With LDA, we obtain for osbornite (titanium(III) nitride) (-2% uniaxial strain along [001]) an atomic volume of 9 A^3/atom. Experiment gives unstrained TiN (Fm-3m) a volume of 9.51 Å³/atom (diffraction). Calculations on Ga2Al2Se3S (space group P3m1) (at 6 GPa) with PBE+D3(BJ) yield a (V − V_0)/V_0 of -11.82 %. Calculations on trigonal ordered Sc0.5Al0.5N (space group P3m1) with PBE0 yield a computed E_g (direct) of 5.353 eV. Calculations on rhombohedral As2 Ga2 In3 P3 (space group R3m) with PBEsol (remark: without LO-TO splitting) yield a highest Γ-point phonon frequency of 334 1/cm. Calculations on NaLiTa2O6 (space group R3) with PBE yield a computed E_g (direct) of 3.364 eV. Calculations on monoclinic ordered Al0.25In0.75N (space group Cm) (-0.75% biaxial strain in the (010) plane) with r2SCAN yield a computed E_g (direct) of 0.833 eV. With SevenNet-l3i5 (machine-learned potential), we obtain for tetragonal Al2 La1 O6 Sc1 (space group I-42m) (remark: without LO-TO splitting) a highest Γ-point phonon frequency of 726 1/cm. Calculations on WC-type vanadium(IV) carbide (+2% biaxial strain in the (0001) plane) with r2SCAN yield a lowest q = 0 optical phonon frequency ν_opt (minus sign if imaginary) of 418.2 1/cm. With PBE+U, we obtain for monoclinic B2 Ba2 Fe1 O6 (space group P2_1/c) a heat of formation of -2.9 eV atom⁻¹. With PBEsol, we obtain for tetragonal Fe9 Ni2 Pt1 (space group P4/mmm) a heat of formation of 0.0 eV atom⁻¹. Calculations on orthorhombic Mo1 O9 Se2 (space group Cmmm) with PET-OMAD-S (machine-learned potential) yield a modulus of rigidity (Hill average) of 111.2 GPa and a Hill Young's modulus E_H of 263.6 GPa. Calculations on zinc-blende gallium monoarsenide (space group F-43m) with GFN1-xTB (tight binding) yield a Vickers hardness H_V from an empirical formula of 4.497 GPa, a polycrystalline longitudinal sound velocity of 4.375 km/s, an isotropic aggregate V_S of 2.443 km/s and an elastic Debye temperature θ_D of 280.5 K. In experiments on it, the microindentation hardness is 721 kgf/mm², or 7.07 GPa, the longitudinal speed of sound is 5.24 km/s, the transverse speed of sound is 3.35 km/s (single crystal, 300 K, piezoelectrically active shear mode) and the Debye temperature is 360 K (effective value at 300 K). Calculations on Y2VCrO6 (space group P4/mmm) with PBE yield a heat of formation of -2.6 eV atom⁻¹. Calculations on Mo4SSe4Te3 (space group P3m1) (+2% biaxial strain in the (0001) plane) with r2SCAN+rVV10 (remark: without LO-TO splitting) yield a highest Γ-point phonon frequency of 397 1/cm. With PET-MAD-S 1.6 (machine-learned potential), we obtain for B2S2Te (space group I41md) a modulus of rigidity (Hill average) of 64.88 GPa, a Hill Young's modulus E_H of 149.8 GPa, a second-order elastic constant C11 of 171.6 GPa, a second-order elastic constant C12 of 21.70 GPa, a second-order elastic constant C13 of 27.91 GPa and a second-order elastic constant C33 of 152.6 GPa. Calculations on rhombohedral Al1 In2 O6 Sc1 (space group R3) with SevenNet-l3i5+D3(BJ) (machine-learned potential) yield a heat of formation of -2.5 eV atom⁻¹.